Computed values

Calculations on rhombohedral MgTeF6 (R-3) with DD-r²SCANH with spin-orbit coupling yield a computed band gap of 7.82 eV. With HSE06, we obtain for cubic Cu4ZrS4 (P-43m) a computed band gap of 2.73 eV. Calculations on α-UO3 (P-3m1) with HSE06 yield a computed band gap of 2.99 eV. Experiment gives UO3 (P-3m1) a band gap of 2.26 eV (film, UV-vis spectroscopy). Calculations on CsCuAu2S2 (C2/m) with HSE06 yield a computed band gap of 0.79 eV. Calculations on monoclinic RbGeCl3 (rubidium germanium chloride) (P21/m) with HSE06 yield a computed band gap of 4.62 eV. When it is measured, the optical gap is 3.9 eV (powder, UV-visible absorption edge). With DD-r²SCANH with spin-orbit coupling, we obtain for tetragonal TaO(AsO4) (P4/n) a computed band gap of 6.46 eV. With HSE06+D3, we obtain for CsNaMg(CO3)2 (R-3) a computed band gap of 5.55 eV. Calculations on cubic LiCoO2 (lithium cobalt oxide) (Fd-3m) with HSE06 yield a computed band gap of 4.36 eV. With r²SCAN+rVV10, we obtain for NaC3 (P63/mmc) a computed band gap of 0.00 eV. With HSE06, we obtain for orthorhombic LiCaBi (Pnma) a computed band gap of 1.08 eV. Calculations on orthorhombic K2Cu5Te5 (Cmcm) with r²SCAN+rVV10 yield a computed band gap of 0.00 eV. With r²SCAN, we obtain for phenakite-type lithium molybdate a computed band gap of 4.84 eV.